Computed values

HfTiO4 (space group P-4m2) by BLYP -> volume 11.2 Å³ per atom
In2GaAlS6 (space group R3), R3 atomic arrangement with 75% mixed pairs by GGA-PBEsol -> volume 19.7 Å³ per atom
hexagonal GST-147, [0001] axis strained uniaxially by -0.5% by rev-vdW-DF2 -> volume 31.6 Å³ per atom
Cs3Cl2Br (space group Immm) by WC (remark: without LO-TO splitting) -> highest zone-center phonon 115 cm⁻¹
LiMg7 (space group P-6m2), (0001) plane strained biaxially by -0.5% by CHGNet 0.3.0 (machine-learned potential) -> volume 22.4 Å³ per atom
rock salt titanium carbide, ε_biax = +1.5% in the (001) plane, all other strains zero by GGA-PBEsol -> mean distance to the nearest neighbour 2.147 Å, shortest distance from C to its first shell of neighbours 2.147 Å, longest distance from C to its first shell of neighbours 2.179 Å
SnGeSeTe (space group Pmm2), (001) plane strained biaxially by +0.75% by GGA-PBEsol -> volume 27.6 Å³ per atom
GeSi2O6 (space group C2), (100) plane strained biaxially by +1% by HSE06@PBE -> theoretical band gap 6.28 eV
Sc2Ge2Te5 (space group P-3m1), [1-100] axis strained uniaxially by +3% by DFT-LDA (remark: doubtful: it includes the strain energy of another functional's geometry) -> energy relative to the unstrained cell 12.62 meV/atom
cesium tetrabromozincate (space group Pnma), +1.5% strain along [010], no Poisson relaxation by r2SCAN meta-GGA -> hole mass (harmonic mean over directions) 1.197 m_e
ScCuCdAl (space group F-43m) by GGA-PBEsol -> formation energy -0.22 eV per atom
ZnN2O6 (space group Pa-3), -4.5% biaxial strain in the (110) plane, other dimensions held by SevenNet-0 (machine-learned potential) -> energy relative to the unstrained cell 16.13 meV/atom, mean in-plane stress, positive in tension -5.126 GPa
In2AlN2Sb (space group Imm2) by GGA-PBEsol -> density 5.976 g/cm³, mean distance to the nearest neighbour 2.162 Å, lattice constant a 3.349 Å, lattice constant b 3.958 Å, lattice constant c 17.04 Å, mean distance from the N site to its 4 nearest neighbours 2.140 Å
TiSnS2Se2 (space group P2/m), on the lattice of TiPtS2Se2 by PBE+D3(BJ) -> mean distance to the nearest neighbour 2.483 Å, mean distance from the Sn site to its 6 nearest neighbours 2.608 Å
bismuth chromite (space group P4mm) by GGA-PBE (remark: not the ground state) -> formation energy -1.48 eV per atom
AgInCuSn (space group Pm), 2 GPa by GGA-PBE -> density of states within about 0.2 eV of the Fermi level 0.352 states/eV per atom
MgZn4O5 (space group C2/m) by GGA-PBEsol -> elastic Debye temperature 545.1 K
BaSrZrTiO6 (space group Pmmm), [010] axis strained uniaxially by -1.6% by GGA-PBE -> lattice constant a 4.130 Å, lattice constant b 5.678 Å, lattice constant c 5.802 Å, density 5.615 g/cm³, mean distance to the nearest neighbour 2.170 Å, shortest distance from Sr to its first shell of neighbours 2.839 Å
Sc3BN4 (space group P3m1) by LAK -> volume 13.0 Å³ per atom
Y2AlCoO6 (space group P-6m2) by MACE-MPA-0 (machine-learned potential) (remark: not the ground state) -> elastic constant C44 101.0 GPa
RuCoSi4 (space group R-3m), 4 GPa by GGA-PBE -> density of states within about 0.4 eV of the Fermi level 0.411 states/eV per atom
ZrTe2, sheet by PET-OMAD-S (machine-learned potential) (remark: without LO-TO splitting) -> highest zone-center phonon 224 cm⁻¹
Pb3C2Ge (space group P3m1) by PET-OMat-S (machine-learned potential) -> bulk modulus 53 GPa
Ga2Al2As3Sb (space group Pm) by MACE-MPA-0 (machine-learned potential) -> lowest optical phonon at the zone centre (negative if imaginary) 60.17 cm⁻¹
InGa2AlO6 (space group Cm), -1.6% biaxial strain in the (001) plane by GGA-PBEsol -> theoretical band gap 2.37 eV
AuI (space group P42/ncm) by PBE+D3(BJ) -> lattice constant a 4.270 Å, lattice constant c 13.78 Å, density 8.564 g/cm³, mean distance to the nearest neighbour 2.637 Å, shortest distance from Au to its first shell of neighbours 2.637 Å, longest distance from Au to its first shell of neighbours 2.637 Å; vs measured: a = 4.35, c = 13.73 Å (tetragonal, powder), density 8.25 g/cm³ (293 K, pycnometry)
Rb2PbCuBr6 (space group Fm-3m) by PET-OMat-S (machine-learned potential) -> longitudinal speed of sound in a polycrystal 2.778 km/s, transverse speed of sound in a polycrystal 1.295 km/s, elastic Debye temperature 134.1 K
Na2LiS3 (space group Amm2) by HSE06 hybrid DFT -> theoretical band gap 1.63 eV
HgSiN2 (space group P3m1), 2.5 GPa by r2SCAN meta-GGA (remark: doubtful) -> density of states within about 0.2 eV of the Fermi level 0.057 states/eV per atom
cubic silver(I) oxide (space group Pn-3m), [110] axis strained uniaxially by +0.75% by GGA-PBEsol -> energy relative to the unstrained cell -0.029 meV/atom, uniaxial stress, positive in tension -0.049 GPa
GaAlO3 (space group R3c), [1-100] axis strained uniaxially by +1% by GGA-PBEsol -> theoretical band gap 3.83 eV; vs measured: GaAlO3 (alloy, R-3c): band gap 6.45 eV (film, XPS energy-loss onset)
CdHgSeTe (space group Pmm2), shear strain of +3.6% between the [001] and [010] directions by SevenNet-0 (machine-learned potential) -> energy relative to the unstrained cell 1.824 meV/atom, shear stress 0.491 GPa